Simulation summary

CuCsCl3 (space group C2221), under biaxial strain of +0.5% in the (001) plane / SevenNet-0 (machine-learned potential) / atomic volume: 29 Å3/atom; vs measured: unstrained CuCsCl3 (P6122): volume = 26.94 Å³/atom (diffraction)
YAgCs2Br6 (space group P4/mmm), P4/mmm-type order, 67% pairs of dissimilar atoms / GGA-PBEsol / atomic volume: 34 Å3/atom
Rh3Pb2Se2 (space group R-3m), at 4 GPa / GGA-PBEsol / atomic volume: 19 Å3/atom
SnTiPb2O6 (space group P4mm), uniaxial strain ∥ [001]: +1% / GGA-PBEsol / atomic volume: 13 Å3/atom
VFeNi6 (space group Fm-3m) / PET-OMat-S (machine-learned potential) / atomic volume: 11 Å3/atom
SnZnN2 (space group R3m), under biaxial strain of +2.25% in the (11-20) plane / SevenNet-0 (machine-learned potential) / atomic volume: 14 Å3/atom
WSiC2 (space group P3m1), under biaxial strain of +0.5% in the (0001) plane / PET-OMat-S (machine-learned potential) / atomic volume: 12 Å3/atom
O3-type CrNaS2 / vdW-DF-cx / atomic volume: 18 Å3/atom; vs measured: volume = 17.67 Å³/atom (4 K, diffraction)
hexagonal Ni2Si / DFT-LDA / atomic volume: 10 Å3/atom; vs measured: volume = 10.22 Å³/atom (diffraction)
zinc-blende CdTe (space group F-43m), -1.2% uniaxial strain along [110] / bond-order (force field) / atomic volume: 34 Å3/atom; vs measured: unstrained CdTe (F-43m): volume = 34.01 Å³/atom (diffraction)
ZnAg2Li4Ge (space group R3m), uniaxial strain ∥ [0001]: +0.75% / SevenNet-0 (machine-learned potential) / atomic volume: 16 Å3/atom
SnMgO3 (space group R32), under 5 GPa pressure / GGA-PBEsol / atomic volume: 11 Å3/atom
Cd4MgSe2Te3 (space group I-4m2) / DFT-LDA / atomic volume: 31 Å3/atom
La2TiO5 (space group Pnma) / GGA-PBEsol / atomic volume: 15 Å3/atom; vs measured: volume = 15.46 Å³/atom (293 K, diffraction)
Y2PdInSn4 (space group P4/mmm) / PET-OMat-S (machine-learned potential) / atomic volume: 24 Å3/atom
HfTaWC3 (space group C2/c) / optB88-vdW / atomic volume: 11 Å3/atom
fcc Ir (space group Fm-3m) / CHGNet 0.3.0 (machine-learned potential) / atomic volume: 15 Å3/atom; vs measured: volume = 14.15 Å³/atom (diffraction)
BiTlS2 (space group R-3m) / MACE-MPA-0 (machine-learned potential) / atomic volume: 28 Å3/atom; vs measured: volume = 26.59 Å³/atom (295 K, diffraction)
W2NbTa (space group P2/m), uniaxial strain ∥ [100]: -3% / GGA-PBEsol / atomic volume: 16 Å3/atom
Al2Ga3InP6 (space group Pm), uniaxial strain ∥ [010]: +1% / GFN1-xTB (tight binding) / atomic volume: 23 Å3/atom
GaScN2 (space group P4/mmm) / PET-MAD-S 1.6+D3(BJ) (machine-learned potential) / atomic volume: 10 Å3/atom
Ta2Re2SeTe7 (space group P3m1) / r²SCAN+rVV10 / atomic volume: 26 Å3/atom
TaN (space group P63/mmc) / PET-OMat-S (machine-learned potential) / atomic volume: 11 Å3/atom; vs measured: TaN (P6/mmm): volume = 11.31 Å³/atom (diffraction)
SnSi5C6 (space group P31m) / r²SCAN / atomic volume: 11 Å3/atom
NaBr (space group Pm-3m) / DFT-LDA / atomic volume: 23 Å3/atom; vs measured: NaBr (Fm-3m): volume = 26.64 Å³/atom (diffraction)
GaNaSeTe (space group P63mc) / PBE+D3(BJ) / atomic volume: 27 Å3/atom
TiHfBa2Se6 (space group P-3m1) / MACE-MPA-0 (machine-learned potential) / atomic volume: 28 Å3/atom
lithiated spinel NiLiO2 / GGA-PBE / atomic volume: 9 Å3/atom
Co4NbTa (space group F-43m), uniaxial strain ∥ [001]: -0.8% / GGA-PBE / atomic volume: 13 Å3/atom
PbRuSr2O6 (space group P4/mmm) / MACE-MPA-0 (machine-learned potential) / atomic volume: 14 Å3/atom
Ba2SnPbO6 (space group P4/mmm) / GGA-PBEsol / atomic volume: 15 Å3/atom
V2CuAl (space group P3m1) / GGA-PBEsol / atomic volume: 13 Å3/atom